* Ac2ZnGeO6 in Fm-3m: r2SCAN ρ 9.24 g/cm3, cohesive energy 5.75 eV per atom
* intermetallic SrCa2MgSn2 in Pmm2: r2SCAN ΔE_f -0.68 eV per atom
* AlB2-type ScB2 in P6/mmm: r2SCAN ħω_p (r²SCAN) 5.57 eV, 300 K resistivity of 8-nm-wide square nanowires calculated with the r²SCAN functional 20.0 micro-ohm cm, phonon contribution to the resistivity at 77 K (Ziman formula, r2SCAN meta-GGA) 0.22 micro-ohm cm, phonon-limited temperature coefficient of resistivity α (r2SCAN, 300 K) 0.56 % per K, Drude mean free time of electrons at 300 K from the r2SCAN functional 18.1 fs, ratio of the largest to the smallest principal resistivity 1.11
* fluorite-type AuGa2: isotropic Eliashberg theory in r²SCAN T_c (iso. Eliashberg, r2SCAN) 1.1 K [observed: superconducting temperature = 1.14 K (fluorite, single crystal, ac susceptibility)]
* zirconium palladium hydride Zr2PdH2 in I4/mmm: r2SCAN ΔE_f -0.59 eV per atom
* xenotime-type LuAsO4: HSE06 ΔE_f -2.46 eV per atom
* niobium rhodium boride NbRh2B2 in P4/mbm: r2SCAN Fermi velocity (RMS average) 3.71 10⁵ m/s
* Ir2BeB2 in I4/mmm: r²SCAN+rVV10 volume per atom 9.9 A^3/atom
* Cs2O in P-3m1: HSE06+D3 computed E_g (direct) 3.09 eV, ρ 5.02 g/cm3, decomposition energy (negative if stable) -148 meV/atom [observed: Cs2O (R-3m): smallest direct gap = 2.2 eV (powder, 4.2 K, optical absorption); Cs2O (hexagonal, R-3m): density = 4.65 g/cm³ (298 K)]
* Zr2B2S in R-3m: PBEsol magnetic moment per atom 0.00 μB/atom
* Sr3MgGe2O8 in P21/c: r2SCAN conduction-band density of states effective mass 0.41 mₑ, lightest principal electron mass 0.41 mₑ, heaviest principal electron mass 0.42 mₑ, interband spacing to the next-higher band at the electron band edge 1.91 eV, m*_DOS,h 5.58 mₑ, smallest principal effective mass of holes 3.80 mₑ
* PdTl in P6/mmm: r2SCAN ρ_el-ph (T = 300 K, lowest-resistivity direction) 8.24 micro-ohm cm, ratio of the largest to the smallest principal resistivity 5.52, phonon contribution to the resistivity at 77 K (Ziman formula, r2SCAN meta-GGA) 3.98 micro-ohm cm, phonon-limited temperature coefficient of resistivity α (r2SCAN, 300 K) 0.34 % per K, Drude mean free time of electrons at 300 K from the r2SCAN functional 9.7 fs, ħω_p (r²SCAN) 5.27 eV